Computed values

[DFT-PBE] tetragonal ScGaN₂ (P4/mmm, #123), +1% equibiaxial strain in (100), other strain components zero: strain energy Es = 3.039 meV atom⁻¹, average in-plane normal stress (+ tensile, − compressive) = 4.588 GPa
[PET-MAD-S 1.6+D3(BJ) (machine-learned potential)] antifluorite magnesium germanide (Fm3̄m, #225): isotropic shear modulus μ (Hill approximation) = 47.95 GPa, polycrystalline Young's modulus (Hill) = 112.6 GPa, elastic constant C11 = 123.9 GPa, elastic constant C12 = 24.32 GPa, elastic constant C44 = 46.75 GPa, Poisson's ratio from the Hill-averaged bulk and shear moduli = 0.174 [observed: shear modulus 46.9 GPa (single crystal, isotropic average of measured single-crystal elastic constants), C11 117.9 GPa, C12 23 GPa (single crystal, 298 K, adiabatic), C44 47 GPa (single crystal, 298 K, adiabatic)]
[rev-vdW-DF2] orthorhombic Ge₂SSe (Pmn2₁, #31), under uniaxial strain of -1% in the [100] direction: calculated minimum direct energy gap = 1.077 eV [observed: unstrained Ge2SSe (alloy, Pnma): smallest direct gap 1.38 eV (polarised absorption and photoreflectance)]
[revPBE] monoclinic CsH₂SbO₄ (P2₁, #4), biaxial ε∥ = -1.5%, (001) plane: conduction-band effective mass = 0.73 mₑ